First-principles data

K$_2$ClBr (No. 123)
functional: r2SCAN
remark: without LO-TO splitting
highest-frequency Γ mode without LO–TO splitting: 148 cm-1

TaTi$_4$C$_4$ (No. 87)
functional: MACE-MPA-0 (machine-learned potential)
c$_{44}$: 146.7 GPa
isotropic Poisson ratio (VRH): 0.232
longitudinal wave speed c$_L$ in a polycrystal: 8.307 km s⁻¹
S-wave velocity of the polycrystalline material: 4.905 km s⁻¹
Debye temperature (elastic): 718.8 K

IrSrKH$_6$ (No. 216)
functional: HSE06
calculated VBM–CBM gap: 4.59 eV

GeSiO$_4$ (No. 65), biaxial ε$_∥$ = +0.8%, (010) plane
functional: r2SCAN
atomic volume: 8.7 Å^3/atom

IrCoTa$_2$Zr$_2$Si$_4$ (No. 21)
functional: r2SCAN
remark: doubtful: the cell and its end members may not have kept one structure
ΔH$_{mix}$ relative to ZrTaCoSi$_2$ (I$\bar{4}$m2) and ZrTaIrSi$_2$ (I$\bar{4}$m2): 6.549 meV per atom

ScGaAl2N4 (Pm)
functional: HSE06
calculated VBM–CBM gap: 4.34 eV

Ga$_2$Y$_3$Mg (No. 123)
functional: LDA
N(E) within ~0.4 eV of E$_F$: 0.708 states/eV per atom

Al$_2$Ti (No. 65)
functional: LDA
lowest zone-center optical phonon frequency (negative if imaginary): 224.9 cm-1

Ag$_2$Hf$_2$ScY (No. 2)
functional: HSE06
atomic volume: 22.4 Å^3/atom

Ti4ZnSiC2 (P-6m2)
functional: PET-OMat-S (machine-learned potential)
remark: without LO-TO splitting
highest-frequency Γ mode without LO–TO splitting: 633 cm-1

cadmium carbodiimide (CdCN$_2$) (No. 122)
functional: HSE06
calculated VBM–CBM gap: 3.78 eV

AlAgSiS$_4$ (No. 82), biaxial ε$_∥$ = -0.5%, (001) plane
functional: LDA
atomic volume: 20.5 Å^3/atom

RhTiLiSi (No. 216)
functional: LDA
c$_{44}$: 136.7 GPa
isotropic Poisson ratio (VRH): 0.271
longitudinal wave speed c$_L$ in a polycrystal: 7.048 km s⁻¹
S-wave velocity of the polycrystalline material: 3.948 km s⁻¹
Debye temperature (elastic): 563.0 K

TaHfSi (No. 46)
functional: PBEsol
B$_0$: 185 GPa

ZrNb$_3$S$_5$Te$_3$ (No. 156)
functional: BEEF-vdW
atomic volume: 24.3 Å^3/atom

TaFe4Pd (F-43m)
functional: r²SCAN+rVV10
net magnetization: 1.51 Bohr magnetons per atom

potassium hexafluoroaurate(V) (KAuF$_6$) (No. 148)
functional: BEEF-vdW
remark: without LO-TO splitting
highest-frequency Γ mode without LO–TO splitting: 572 cm-1

NbLiSe$_3$ (No. 161)
functional: r2SCAN
lowest zone-center optical phonon frequency (negative if imaginary): 51.54 cm-1

CuNiSr$_2$As$_2$ (No. 187)
functional: SevenNet-l3i5 (machine-learned potential)
atomic volume: 22.2 Å^3/atom

ZnPt$_2$Rh (No. 65), biaxial ε$_∥$ = -4.5%, (001) plane
functional: OFR2
mean magnitude of the group velocity on the Fermi surface: 4.634 10⁵ m/s
E$_{strain}$: 76.16 meV per atom
average in-plane normal stress (+ tensile, − compressive): -17.31 GPa

Ca2AuAg (P4/mmm)
functional: LAK
N(E) within ~0.2 eV of E$_F$: 0.710 states/eV per atom
mean magnitude of the group velocity on the Fermi surface: 6.090 10⁵ m/s

indium monophosphide (InP)
functional: r2SCAN
calculated VBM–CBM gap: 1.03 eV
observed: band gap = 1.35 eV (300 K)

Al$_5$GaP$_6$ (No. 115), pressure: 3 GPa
functional: r2SCAN
remark: doubtful: the differences between the cells may be largely numerical noise or rounding
lowest zone-center optical phonon frequency (negative if imaginary): 81.23 cm-1

BiAg$_3$S$_4$ (No. 121)
functional: PBEsol
lowest zone-center optical phonon frequency (negative if imaginary): 42.18 cm-1

4H-zinc monosulfide (No. 186), ε_[11$\bar{2}$0] = +1%, uniaxial
functional: LDA
atomic volume: 18.8 Å^3/atom
observed: unstrained ZnS (4-layer polytype, P63mc): volume = 19.81 Å³/atom (diffraction)

Al$_2$PdZr (No. 63)
functional: PET-OMat-S (machine-learned potential)
remark: without LO-TO splitting
highest-frequency Γ mode without LO–TO splitting: 375 cm-1

Cu$_2$NiMn (No. 139)
functional: SevenNet-0 (machine-learned potential)
formation energy from the elements: 0.02 eV per atom

CsSbO2 (C2/c), on the lattice of RbSbO2
functional: r2SCAN
avg. NN distance r$_{NN}$: 2.198 Å
mean distance d$_{avg}$ of the 6 nearest atoms from the Cs site: 3.024 Å

W2TiC3 (Cm)
functional: r2SCAN
atomic volume: 10.5 Å^3/atom

RhZrAs (No. 216)
functional: SCAN
formation energy from the elements: -1.21 eV per atom

BaPdSi2 (R-3m)
functional: r2SCAN
atomic volume: 22.6 Å^3/atom

Al$_4$P$_3$Sb (No. 160)
functional: PBEsol
remark: doubtful: the gap is so narrow that the bands may be crossed or inverted
calculated minimum direct energy gap: 0.767 eV